With PET-OMat-S (machine-learned potential), we obtain for TaNbN2 in Imm2 a volume per atom of 11.0 Å³ per atom.
Calculations on Ta2Nb2MoWN6 in P-6 with PET-OMat-S (machine-learned potential) yield an enthalpy of formation of -0.80 eV/atom.
Calculations on lithium cobalt(II) phosphate (LiCoPO4) in I-4 with rev-vdW-DF2 yield an enthalpy of formation of -1.99 eV/atom.
Calculations on zinc-blende gallium(III) phosphide in F-43m (+1.2% biaxial strain in the (001) plane) with GFN1-xTB (tight binding) yield a volume per atom of 22.8 Å³ per atom. Experimentally, unstrained GaP (F-43m) has a volume of 20.24 Å³/atom (diffraction).